{"compound": "InGa4N2As3", "space_group": "R3m", "system": "-1.2% uniaxial strain along [11-20]", "method": "GGA-PBEsol", "lattice constant a [Å]": 3.729, "lattice constant c [Å]": 47.07, "density [g/cm³]": 5.732, "mean distance to the nearest neighbour [Å]": 2.210, "shortest distance from Ga to its first shell of neighbours [Å]": 1.931, "longest distance from Ga to its first shell of neighbours [Å]": 2.464}
{"compound": "LaTaO4 (lanthanum tantalate)", "space_group": "Pbca", "system": "+2.4% biaxial strain in the (001) plane", "measured": "LaTaO4 (Pbca): a = 7.464, b = 7.829, c = 11.218 Å (diffraction, on the paper's own axes)", "method": "HSE06", "lattice constant a [Å]": 7.710, "lattice constant b [Å]": 8.087, "lattice constant c [Å]": 10.90, "density [g/cm³]": 7.505, "mean distance to the nearest neighbour [Å]": 2.020, "shortest distance from Ta to its first shell of neighbours [Å]": 1.905}
{"compound": "La2PdNiSb2", "space_group": "P-6m2", "method": "GGA-PBEsol", "lattice constant a [Å]": 4.495, "lattice constant c [Å]": 8.160, "density [g/cm³]": 7.984, "mean distance to the nearest neighbour [Å]": 2.826}
{"compound": "NaLi2Rh3S6", "space_group": "R-3", "system": "+1.6% uniaxial strain along [0001]", "method": "HSE06", "lattice constant a [Å]": 6.142, "lattice constant c [Å]": 18.27, "density [g/cm³]": 4.490, "mean distance to the nearest neighbour [Å]": 2.461, "shortest distance from S to its first shell of neighbours [Å]": 2.368, "longest distance from S to its first shell of neighbours [Å]": 2.772}